Q: What does optB86b-vdW give for ZnGa₂Se₄ [Ama2]?
A: The theoretical band gap is 0.78 eV.
As measured, ZnGa2Se4 (defective stannite, I-42m) has a band gap of 2.32 eV (single crystal, 298 K, optical absorption).

Q: What does HSE give for NaInI2O6 [Pc] (remark: doubtful: the cell's symmetry or starting geometry may have kept it from a lower structure)?
A: The theoretical band gap is 1.82 eV.

Task: estimate the GGA-PBEsol result for MgZn₃Te₄ [Amm2].
Answer: theoretical band gap 1.24 eV
In experiments on MgZn3Te4 (alloy, F-43m), the band gap is 2.4 eV (UV-vis-NIR transmittance).

Q: What does GGA-PBE give for Pd3Ni5Si8 [Cm] (+3% uniaxial strain along [001])?
A: The theoretical band gap is 0.00 eV.

Task: estimate the HSE06@PBE result for InGaAlSb₃ [Imm2].
Answer: theoretical band gap 0.88 eV

Task: estimate the DFT-LDA result for WMoO₆ [P4mm] (pressure: 3 GPa) (remark: doubtful: the gap is so narrow that the bands may be crossed or inverted).
Answer: theoretical band gap 0.13 eV

Task: estimate the GGA-PBEsol result for Cu2BC2 [I4/mmm] (on the lattice of Li2BC2).
Answer: theoretical band gap 0.00 eV

Q: What does GGA-PBE give for Sn₅Ge₇ [P3] (+3.6% [0001]/[112̄0] shear strain)?
A: The theoretical band gap is 0.00 eV.

Q: What does GGA-PBEsol give for LiAgF₂ [C2/m]?
A: The theoretical band gap is 1.80 eV.

Task: estimate the DFT-LDA result for K2IBr [P4/mmm].
Answer: theoretical band gap 3.65 eV

Task: estimate the PBE0@PBE result for Rb2AgSbCl6 [Fm-3m] (+1.2% biaxial strain in the (111) plane).
Answer: theoretical band gap 2.91 eV

Task: estimate the HSE06@PBE result for Zr₃Ge₃N₈ [R3̄m].
Answer: theoretical band gap 2.40 eV